{"compound": "Al2PSb", "space_group": "R3m, rhombohedral", "method": "SOGGA11-X", "theoretical direct band gap [eV]": 2.728}
{"compound": "GaIn3As2PSb", "space_group": "Pm, monoclinic", "method": "GGA-PBEsol", "volume [Å^3/atom]": 27.6}
{"compound": "wolframite-type ScNbO4", "space_group": "P2/c", "measured": "band gap 4.8 eV (monoclinic wolframite-type, powder, UV-vis diffuse reflectance)", "method": "GGA-PBEsol", "theoretical direct band gap [eV]": 3.574}
{"compound": "Ba2BiTaO6", "space_group": "R-3, rhombohedral", "system": "+2% biaxial strain in the (10-10) plane", "measured": "Ba2BiTaO6 (R-3): band gap 3.2 eV (film, 40 nm, optical absorption)", "method": "HISS", "remark": "doubtful: the cells may differ in a second way, such as a distortion that only some of them made, so their differences needn't come from the stated change", "theoretical band gap [eV]": 3.99}
{"compound": "Cu2SiO3", "space_group": "Cmc21", "system": "-1.6% biaxial strain in the (100) plane", "method": "PET-MAD-S 1.6+D3(BJ) (machine-learned potential)", "remark": "without LO-TO splitting", "highest Γ-point phonon frequency [cm⁻¹]": 1142}
{"compound": "KSeAsS", "space_group": "Cc, monoclinic", "method": "GGA-PBEsol", "static εr": 7.3}
{"compound": "InAlPAs", "space_group": "R3m, rhombohedral", "system": "at 2 GPa", "method": "r²SCAN", "theoretical band gap [eV]": 1.73}
{"compound": "RbIrS2", "space_group": "R-3m, rhombohedral", "method": "MACE-MPA-0 (machine-learned potential)", "E_form [eV per atom]": -0.40}
{"compound": "Ta6CSb", "space_group": "R-3, rhombohedral", "method": "HSE", "E_form [eV per atom]": -0.17}
{"compound": "Sn2PbSi", "space_group": "P-6m2, hexagonal", "method": "LDA", "second-order elastic constant C33 [GPa]": 104.7, "second-order elastic constant C44 [GPa]": 22.78, "VRH Poisson's ratio": 0.281, "polycrystalline longitudinal sound velocity [km s⁻¹]": 3.578, "transverse sound velocity vt of the polycrystalline aggregate [km s⁻¹]": 1.974, "ΘD (elastic) [K]": 210.5}
{"compound": "LaNdIn2O2", "space_group": "Imma, orthorhombic", "method": "GGA-PBEsol", "crystal density [g cm⁻³]": 6.729, "average nearest-neighbor distance ⟨dNN⟩ [Å]": 2.576, "cell parameter a [Å]": 5.670, "b-axis lattice constant [Å]": 5.680, "c [Å]": 16.70, "La–neighbour distance averaged over the 4 closest atoms [Å]": 2.339}
{"compound": "Zr2MnFeRu4", "space_group": "I4/mmm, tetragonal", "method": "r2SCAN+rVV10", "mean density of states in a window of roughly ±0.2 eV centred on EF [states/eV per atom]": 0.570, "near-EF spin polarization [%]": 61.42, "highest spin moment of any atom [μB]": 3.744}
{"compound": "MgZn3Te4", "space_group": "P-43m, cubic", "method": "PET-OMat-S+D3(BJ) (machine-learned potential)", "volume [Å^3/atom]": 29.4}
{"compound": "Sc3FeRh2", "space_group": "P4/mmm", "method": "PET-OMat-S (machine-learned potential)", "E_form [eV per atom]": -0.68}
{"compound": "Ti3TaN", "space_group": "Pm-3m, cubic", "method": "RPA@r2SCAN", "E_form [eV per atom]": -0.71}
{"compound": "Mg3Lu", "space_group": "Fm-3m", "method": "SevenNet-0 (machine-learned potential)", "volume [Å^3/atom]": 24.0}
{"compound": "AgGaGeSeS3", "space_group": "P1, triclinic", "system": "on the lattice of NaGaGeSeS3", "method": "GGA-PBEsol", "remark": "without LO-TO splitting", "highest Γ-point phonon frequency [cm⁻¹]": 379}
{"compound": "CsRb3K2As2", "space_group": "P3m1", "system": "at 1 GPa", "method": "PET-OMAD-S (machine-learned potential)", "lowest q = 0 optical phonon frequency ν_opt (minus sign if imaginary) [cm⁻¹]": 40.10}
{"compound": "Mg3Cd2O5", "space_group": "R-3m, rhombohedral", "method": "GGA-PBEsol", "lowest q = 0 optical phonon frequency ν_opt (minus sign if imaginary) [cm⁻¹]": 72.13, "average lattice thermal conductivity at 300 K [W m-1 K-1]": 7.445, "κL (⊥ c, 300 K) [W m-1 K-1]": 8.693, "c-axis lattice thermal conductivity at 300 K [W m-1 K-1]": 4.950, "orientation-averaged phonon thermal conductivity at 300 K for isotopically pure material [W m-1 K-1]": 7.636}
{"compound": "Hf3N4 (trihafnium tetranitride)", "space_group": "R-3m, rhombohedral", "method": "GGA-PBEsol", "E_form [eV per atom]": -1.76}
{"compound": "KSeO2Cl", "space_group": "P2_1/m, monoclinic", "method": "LDA", "remark": "doubtful: it includes the strain energy of another functional's geometry", "E_form [eV per atom]": -1.39}
{"compound": "Sr2PtH4", "space_group": "I4/mmm", "method": "GGA-PBEsol", "lowest q = 0 optical phonon frequency ν_opt (minus sign if imaginary) [cm⁻¹]": 85.68}
{"compound": "1T-palladium ditelluride", "measured": "band gap 0 eV (C6, a metal, no gap)", "method": "MS1", "theoretical band gap [eV]": 0.00}
{"compound": "Tl4SbPBi2", "space_group": "I-4", "method": "GGA-PBEsol", "remark": "without LO-TO splitting", "highest Γ-point phonon frequency [cm⁻¹]": 254}
{"compound": "Cs2HgBr3Cl", "space_group": "Cm", "method": "GGA-PBEsol", "remark": "doubtful: it relaxed to a cell whose proportions differ from the given one's by over 8%", "volume [Å^3/atom]": 37.1}
{"compound": "Cs2AuI", "space_group": "P4/mmm, tetragonal", "method": "HSE", "volume [Å^3/atom]": 46.2}
{"compound": "1T-NbTe2", "space_group": "P-3m1", "system": "+2.25% uniaxial strain along [11-20], other dimensions held", "measured": "unstrained NbTe2 (monoclinic distorted 1T, C2/m): highest zone-centre phonon 254.1 cm⁻¹ (Raman spectroscopy)", "method": "HSE06+D3(BJ)", "remark": "without LO-TO splitting", "highest Γ-point phonon frequency [cm⁻¹]": 278}
{"compound": "Pt2Al3", "space_group": "I4/mmm, tetragonal", "method": "rMGGAC", "mean density of states in a window of roughly ±0.2 eV centred on EF [states/eV per atom]": 0.221}
{"compound": "AuAsO4", "space_group": "C2/c, monoclinic", "method": "LDA", "theoretical direct band gap [eV]": 2.134}
{"compound": "LiSrZnF6", "space_group": "P312, trigonal", "system": "+1.5% biaxial strain in the (0001) plane, other dimensions held", "method": "HSE", "mean density of states in a window of roughly ±0.2 eV centred on EF [states/eV per atom]": 0.945, "E(ε) − E(0) [meV per atom]": 2.333, "mean biaxial stress (tension positive) [GPa]": 1.720}
{"compound": "NaAgSe", "space_group": "Cmme, orthorhombic", "method": "MACE-MPA-0 (machine-learned potential)", "remark": "doubtful: it relaxed to a cell whose proportions differ from the given one's by over 8%", "K0 [GPa]": 24}
{"compound": "Mg3Zn2O5", "space_group": "Immm, orthorhombic", "method": "r²SCAN", "average lattice thermal conductivity at 300 K [W m-1 K-1]": 13.49, "orientation-averaged phonon thermal conductivity at 300 K for isotopically pure material [W m-1 K-1]": 13.76}